Computed values

With r2SCAN, we obtain for ordered Ba₀.₅Sr₀.₅Ca₂PBi [P4mm] (P4mm order with 0% unlike pairs) a theoretical energy gap of 1.46 eV.
Calculations on Fe₁₇Lu₂ [R3̄m] with MACE-MPA-0 (machine-learned potential) yield an E_form of -0.03 eV atom⁻¹.
Calculations on IrLiSi₂O₆ [R3] with HISS (remark: doubtful) yield an electron effective mass m* of 0.82 m_0.
With M06-HF, we obtain for beta-SbO₂ [C2/c] a theoretical energy gap of 10.04 eV. As measured, SbO2 (Pna21) has a band gap of 3.26 eV (powder, UV-vis absorption at room temperature).
Calculations on C6H16Al2Cl4N2 [P-1] (at 1 GPa) with r2SCAN+D3(BJ) yield a volume per atom of 10.4 Å^3/atom.
With PBEsol, we obtain for Ni₅Co₇ [Pmm2] (+1% uniaxial strain along [001]) a volume per atom of 10.4 Å^3/atom.
With PET-OMat-S (machine-learned potential), we obtain for Be4FeGe [F-43m] (on the lattice of Be4FeSi) a Voigt–Reuss–Hill shear modulus of 153.0 GPa, an aggregate Young's modulus Y (VRH) of 363.7 GPa, a c11 of 427.4 GPa, a c12 of 78.09 GPa, a c44 of 140.1 GPa and a Hill-averaged Poisson ratio of 0.188.
With PBEsol, we obtain for Mo4Co2NiRu [Pmm2] an E_form of 0.02 eV atom⁻¹.
With r2SCAN, we obtain for Ir5Ni3 [I-4m2] (-2.4% biaxial strain in the (001) plane, other dimensions held) an average DOS within approximately ±0.2 eV of the Fermi level of 1.404 states/eV per atom, a ΔE vs. the undeformed cell of 34.83 meV/atom and an avg. in-plane stress (+ = tension) of -19.39 GPa.
With PBEsol+SOC, we obtain for PdFe₂B₂ [P4/mbm] an average DOS within approximately ±0.2 eV of the Fermi level of 0.726 states/eV per atom, a maximum spin magnetic moment on a single atom of 1.796 μ_B and a max. abs. orbital moment on a single atom of 0.032 μ_B.
With r2SCAN, we obtain for SrPb2Te2Se [Immm] a volume per atom of 33.9 Å^3/atom.
With HSE06, we obtain for CsKCuBrCl6 [P42/mmc] a volumetric mass density of 2.776 g cm⁻³, a nearest-neighbor distance averaged over all atoms of 2.561 angstrom, an a of 7.627 angstrom and a lattice constant c of 10.86 angstrom.